First-principles data

With MACE-MPA-0 (machine-learned potential), we obtain for C2NTa3 (#155) a polycrystalline shear modulus in the Voigt-Reuss-Hill approximation of 98.00 GPa, an isotropic Young's modulus in the Voigt–Reuss–Hill (VRH) scheme of 266.2 GPa, a highest zone-center phonon frequency of the computed cell of 506.6 cm-1, an enthalpy of mixing ΔH_mix from the P-6m2 end members TaN and TaC of 44.60 meV per atom, a Poisson's ratio from the Hill-averaged bulk and shear moduli of 0.358 and a polycrystalline longitudinal elastic wave velocity vl of 5.616 km s⁻¹.
Calculations on PdSe2 (Pbca) with r2SCAN+rVV10 yield a lattice constant a of 6.204 Å, a b-axis length of 6.206 Å and a c-axis length of 6.205 Å. Measurements on PdSe2 (Pbca) find a = 5.741, b = 5.866, c = 7.691 Å (powder, on the paper's own axes).
With PET-OMat-S (machine-learned potential), we obtain for the (11-20) surface of LiFeO2 (R-3m) (5.6 Å film) a surface formation energy of 1.5 J/m^2.
With PBE, we obtain for a neutral vacant antimony site (Va_Sb) (next to 1 Se and 5 Te) in a sheet of Bi2Sb2Se3Te3 (20-atom cell, from the pure elements) a defect formation energy of 1.6 eV.